Within PBE, TiV4Si3 (I4/mcm) is found to have a V/N of 13.4 Å³/atom.
Cu2InGaO4 (P2/m, #10) (uniaxial [100] strain of -1%) was studied in PET-MAD-S 1.6 (machine-learned potential), where its lowest zone-centre optic mode frequency (negative when imaginary) equals 45.32 cm-1.
InAgO (P4/mmm, #123) was studied in LDA, where its ΔHf equals -0.39 eV per atom.
Within r2SCAN+rVV10, LiYPCl (R3m, #160) (remark: doubtful) is found to have an orientationally averaged effective hole mass (harmonic average) of 1.641 m_0.
Within r2SCAN, B1 InN is found to have a theoretical energy gap of 0.45 eV. As measured, InN (P63mc) has a band gap of 0.7 eV (photoluminescence).
Within PET-OMat-S (machine-learned potential), In6P5As (Pmm2, #25) is found to have a bulk modulus of 56 GPa.
Within SCAN, TiCoCu2 (Pmmm, #47) (remark: doubtful) is found to have a density of states within about 0.2 eV of the Fermi energy of 0.611 states/eV per atom, a mean Fermi velocity ⟨vF⟩ of 3.335 10⁵ m/s, a spin polarization ratio near the Fermi energy of -32.79 % and a maximum local spin moment of 1.540 μ_B.
Within LDA, Cu2TlSe2 (I4/mmm) (on the lattice of Cu2TlTe2) is found to have a density of states within about 0.2 eV of the Fermi energy of 0.420 states/eV per atom.
NiCu3 (Pm-3m, #221) was studied in PW91, where its bulk modulus equals 161 GPa.
PtNi3SiGe3 (Pm, #6) (applied [100]–[010] shear of +4.5%) was studied in SCAN, where its density of states within about 0.2 eV of the Fermi energy equals 0.336 states/eV per atom.
Within PET-OMat-S (machine-learned potential), Ta2NbCN2 (Pm, #6) (biaxial ε∥ = +3%, (100) plane) is found to have a V/N of 12.3 Å³/atom.
BaSrRu2O6 (Imm2, #44) was studied in PBEsol, where its ΔHf equals -1.89 eV per atom.
W2Mo2SSe7 (Pm, #6) (biaxial ε∥ = +1.5%, (001) plane) was studied in HSE06@PBE, where its theoretical energy gap equals 1.32 eV.
Ca2In2O5 (Ima2) was studied in r2SCAN, where its V/N equals 14.2 Å³/atom.
Within GFN1-xTB (tight binding), Si7Ge (P-43m) is found to have a V/N of 22.3 Å³/atom.
Within LDA, Co2ZrSi2 (I4/mmm, #139) ([110] axis strained by -2.25%, remaining dimensions unchanged) is found to have a theoretical energy gap of 0.00 eV.
Within mBJ, ZnSnO2 (P4/nmm, #129) is found to have an orientationally averaged effective hole mass (harmonic average) of 0.964 m_0.
TeMoO6 (Pmm2, #25) (at p = 6 GPa) was studied in PET-OMat-S (machine-learned potential), where its V/N equals 13.5 Å³/atom.
Within PBE+D3(BJ), Sb2Te3 (R-3m, #166) (at p = 6 GPa) is found to have a dilatation ΔV/V of -9.904 %.
Within PBE+D3, CdMgGa4O8 (F-43m, #216) (+2% (001) biaxial strain, out-of-plane dimension fixed) (remark: doubtful) is found to have an orientationally averaged effective hole mass (harmonic average) of 1.002 m_0.
Within PBE+D3(BJ), ordered PtS1.5Se0.5 (P3m1, #156) (remark: doubtful) is found to have a density of states within about 0.2 eV of the Fermi energy of 0.101 states/eV per atom.
Within PET-OMAD-S+D3(BJ) (machine-learned potential), PbGeSi2O8 (Pm, #6) is found to have a G_VRH of 125.8 GPa and a Young's modulus E in the Hill approximation of 316.9 GPa.
Within MACE-MPA-0 (machine-learned potential), SrCaZr2O6 (I-42m, #121) is found to have a lowest zone-centre optic mode frequency (negative when imaginary) of -134.8 cm-1.
AgAu2N (P4/mmm, #123) was studied in RPBE, where its V/N equals 21.4 Å³/atom.
TiSnGe2O8 (Cmmm, #65) (same cell size and shape as HfSnGe2O8) was studied in HSE06, where its theoretical direct gap Eg,dir equals 3.455 eV.
W3TiSi5 (Cm, #8) was studied in SevenNet-l3i5 (machine-learned potential), where its V/N equals 14.1 Å³/atom.
Within PET-OMat-S (machine-learned potential), HfNbC2 (P4/mmm, #123) (biaxial ε∥ = +3%, (001) plane) is found to have a strain energy of 36.81 meV atom⁻¹ and an average in-plane stress (σxx + σyy)/2 (tensile > 0) of 15.43 GPa.
Na4CuPdF8 (P-1, #2) (biaxial ε∥ = -1.6%, (100) plane) was studied in PBEsol, where its theoretical energy gap equals 0.48 eV.
ordered Ba0.5Sr0.5F2 (P4/mmm, #123) was studied in HSE06@PBE, where its theoretical direct gap Eg,dir equals 8.716 eV.
AuIn2 (Fm-3m, #225) (+1% (001) biaxial strain, out-of-plane dimension fixed) was studied in PBEsol, where its mean nearest-neighbor separation equals 2.843 Å, its smallest first-neighbour distance of gold equals 2.843 Å and its longest Au–neighbour distance in the first coordination sphere equals 2.843 Å.
rutile NiF2 (P42/mnm) (+0.8% uniaxial strain along [110]) was studied in PBEsol, where its maximum local spin moment equals 1.614 μ_B, its strain energy equals 0.296 meV atom⁻¹ and its σ (uniaxial, tension positive) equals 1.450 GPa. In the lab, unstrained NiF2 (rutile, P42/mnm) shows an ordered moment of 2 μB (for Ni).
CoNiAl3 (R3m) was studied in PBEsol, where its theoretical energy gap equals 0.00 eV.